In the lab, LaFeO3 (Pnma) shows a formation enthalpy of -1351 kJ/mol, or -2.801 eV/atom (compiled experimental thermochemistry).
Q: What does DFT-PBEsol give for trigonal LaFeO$_{3}$ (P3m1)?
A: The formation energy from the elements is -2.13 eV atom⁻¹.

Q: What does MACE-MPA-0 (machine-learned potential) give for CaLaSn2O6 (R32)?
A: The formation energy from the elements is -2.42 eV atom⁻¹.

Q: What does DFT (LDA) give for trigonal ordered Ge$_{0.875}$Sn$_{0.125}$ (P3m1)?
A: The formation energy from the elements is 0.04 eV atom⁻¹.

Task: estimate the DFT (LDA) result for hexagonal PbSnBi$_{2}$ (P$\bar{6}$m2).
Answer: formation energy from the elements 0.16 eV atom⁻¹

Q: What does SevenNet-0 (machine-learned potential) give for trigonal CoNiTe$_{2}$ (P$\bar{3}$m1)?
A: The formation energy from the elements is -0.17 eV atom⁻¹.

Task: estimate the PBE+U result for orthorhombic Ca$_{2}$FePO$_{6}$ (Cmc2$_{1}$).
Answer: formation energy from the elements -2.85 eV atom⁻¹

Experiment gives GeBi2Te4 (R-3m) a formation enthalpy of -114 kJ/mol.
Task: estimate the rVV10 result for rhombohedral GeBi$_{2}$Te$_{4}$ (R3m).
Answer: formation energy from the elements -0.18 eV atom⁻¹

Q: What does DFT-PBE give for hexagonal Sr$_{3}$AlN$_{3}$ (P6$_{3}$/m) (remark: doubtful: it includes the strain energy of another functional's geometry)?
A: The formation energy from the elements is -1.03 eV atom⁻¹.

Q: What does DFT-PBE give for rhombohedral NaPSSe (R3m)?
A: The formation energy from the elements is -0.37 eV atom⁻¹.

Task: estimate the DFT-PBEsol result for tetragonal Ge$_{3}$S$_{2}$Se (I4/mmm).
Answer: formation energy from the elements -0.25 eV atom⁻¹

Task: estimate the rVV10 result for hexagonal HfNb$_{3}$N$_{4}$ (P$\bar{6}$m2) (remark: doubtful: it includes the strain energy of another functional's geometry).
Answer: formation energy from the elements -1.26 eV atom⁻¹

Q: What does SCAN give for orthorhombic Ta$_{3}$Al$_{5}$ (Pmmm) (remark: doubtful: it includes the strain energy of another functional's geometry)?
A: The formation energy from the elements is -0.26 eV atom⁻¹.